Comparing methods with experiment: volume

TlBF4 (Pnma). Experiment gives 16.96 Å³/atom (diffraction). Calculations give 15.38 Å³/atom with r2SCAN and 14.74 Å³/atom with r2SCAN+rVV10.

CoMoO3(SeO3)·H2O (P-1). Experiment gives 11.26 Å³/atom (293 K, diffraction). Calculations give 11.31 Å³/atom with r2SCAN+U.

Y4Mo4O11 (Pbam). Experiment gives 12.54 Å³/atom (293 K, diffraction). Calculations give 13.16 Å³/atom with r2SCAN+U, 12.58 Å³/atom with r2SCAN and 12.48 Å³/atom with r2SCAN+rVV10.

CeCoGe3 (I4mm). Measurements give 18.34 Å³/atom (diffraction). Calculations give 17.41 Å³/atom with HSE06, 17.43 Å³/atom with PBEsol and 17.13 Å³/atom with LDA.

CuC12N4H8Br2 (P-1). In the lab it is 12.29 Å³/atom (298 K, diffraction). Calculations give 11.61 Å³/atom with r2SCAN+rVV10, 11.91 Å³/atom with rVV10 and 11.74 Å³/atom with r2SCAN+D3(BJ).

LiPr2IrO6 (P21/c). Measurements give 12.08 Å³/atom (diffraction). Calculations give 12.17 Å³/atom with r2SCAN and 12.53 Å³/atom with PBE.

LiCeP4O12 (C2/c). Measurements give 12.89 Å³/atom (298 K, diffraction). Calculations give 12.95 Å³/atom with r2SCAN+U.

Yb2(SeO4)3 (P21/c). In the lab it is 16.63 Å³/atom (diffraction). Calculations give 16.8 Å³/atom with r2SCAN.